With PBEsol, we obtain for MgGaBSe$_{2}$STe in P1, #1 a volume of 23.5 Å³ per atom.
Calculations on Cd$_{2}$AlIn$_{3}$O$_{8}$ (cadmium aluminum indium oxide) in R$\bar{3}$m, #166 with r²SCAN+rVV10 yield a volume of 12.9 Å³ per atom.
Calculations on Mg3TiRh4 in P4/mmm with r²SCAN yield a volume of 14.6 Å³ per atom.
Calculations on NaAlW$_{2}$O$_{8}$ (sodium aluminum tungsten oxide) in P$\bar{3}$m1, #164 with MS0 yield a volume of 14.1 Å³ per atom.
Calculations on Ti in R$\bar{3}$m, #166 (uniaxial strain ε = +1.6% along [1$\bar{1}$00]) with PBEsol yield a volume of 16.7 Å³ per atom. Experiment gives unstrained Ti (P63/mmc) a volume of 17.66 Å³/atom (diffraction).
Calculations on UReB$_{3}$ (uranium rhenium boride) in P6$_{3}$/mmc, #194 (uniaxial strain ε = +0.8% along [11$\bar{2}$0]) with r²SCAN+SOC yield a volume of 11.4 Å³ per atom. As measured, unstrained UReB3 (P63/mmc) has a volume of 11.40 Å³/atom (diffraction).
With PET-OMat-S (machine-learned potential), we obtain for pyrite PtP$_{2}$ a volume of 15.8 Å³ per atom. Experimentally, PtP2 (Pa-3) has a volume of 15.40 Å³/atom (diffraction).
Calculations on Np$_{2}$S$_{5}$ (neptunium sulfide) in P4$_{2}$/nmc, #137 with PBEsol yield a volume of 18.0 Å³ per atom.